| formula | symmetry | functional | remark | volume per atom [Å^3/atom] | measured |
|---|---|---|---|---|---|
| In2Y3Al3N8 | Pm | GGA-PBE | - | 14 | - |
| SrCaTi2O6 | No. 121 | rigid-ion Morse (force field) | - | 12 | - |
| Al3Sc4N7 | No. 12 | PET-OMAD-S (machine-learned potential) | - | 10 | - |
| spinel Y2CdSe4 | No. 227 | GGA-PBEsol | - | 28 | - |
| SiO2 | No. 141 | GGA-PBEsol | - | 9 | SiO2 (P3121): volume 12.58 Å³/atom (diffraction) |
| Zn4SSe2Te | No. 156 | MACE-MPA-0 (machine-learned potential) | - | 24 | - |
| Au4Ag | C2/m | PET-MAD-S 1.6 (machine-learned potential) | - | 18 | - |
| TaNb2Sb | No. 40 | MACE-MPA-0 (machine-learned potential) | - | 19 | - |
| ZrTe2 | No. 12 | PBE+D3(BJ) | - | 28 | - |
| Y2ScAl5N8 | No. 1 | GGA-PBEsol | - | 10 | - |
| ordered Ge0.4Si0.6 | No. 12 | MACE-MPA-0 (machine-learned potential) | - | 21 | - |
| AgTe2Se | No. 139 | SevenNet-0 (machine-learned potential) | - | 27 | - |
| Si2GeC | No. 115 | SCAN | - | 15 | - |
| BiSb3S2Te4 | No. 8 | GGA-PBE | - | 33 | - |
| NiGa2S4 | No. 164 | r2SCAN+D3(BJ) | not the ground state | 19 | - |
| Rb2CaCdCl6 | No. 123 | SevenNet-l3i5+D3(BJ) (machine-learned potential) | - | 30 | - |